Computed values

monoclinic NiPdTi₂Si₄ (Pm, No. 6), at 3 GPa; PET-OMAD-S (machine-learned potential); mean atomic volume 14 A^3/atom
GeSi2 (Cm), +2% uniaxial strain along [010]; PET-OMAD-S (machine-learned potential); mean atomic volume 21 A^3/atom
rhombohedral Zn₃Cd₂Te₅ (R3m, No. 160); SevenNet-l3i5+D3(BJ) (machine-learned potential); mean atomic volume 31 A^3/atom
monoclinic MoP₂ (C2/m, No. 12), -1% uniaxial strain along [010]; DFT (LDA); mean atomic volume 14 A^3/atom
tetragonal Co₃Fe₂Mn (P4/mmm, No. 123); PET-OMat-S (machine-learned potential); mean atomic volume 11 A^3/atom
Ge3Si5 (Amm2), -1.6% uniaxial strain along [010]; Tersoff (force field); mean atomic volume 21 A^3/atom
trigonal Zn₃Hg₃Mg₂S₈ (P3m1, No. 156); DFT-PBE; mean atomic volume 23 A^3/atom
cubic Pb (Fd3̄m, No. 227), at 1.5 GPa; DFT-PBE; mean atomic volume 40 A^3/atom [observed: Pb (Fm-3m) at ambient pressure: volume = 30.32 Å³/atom (diffraction)]
rhombohedral Al₂Ga₂InN₅ (R3m, No. 160); DFT-PBEsol; mean atomic volume 12 A^3/atom
β-Sn (I41/amd); GFN1-xTB (tight binding); mean atomic volume 22 A^3/atom [observed: volume = 27.05 Å³/atom (diffraction)]
Ga2NAs (P3m1); DFT (LDA); mean atomic volume 16 A^3/atom
Ti₃C₂Ge MAX phase, at 4.5 GPa; DFT-r2SCAN; mean atomic volume 12 A^3/atom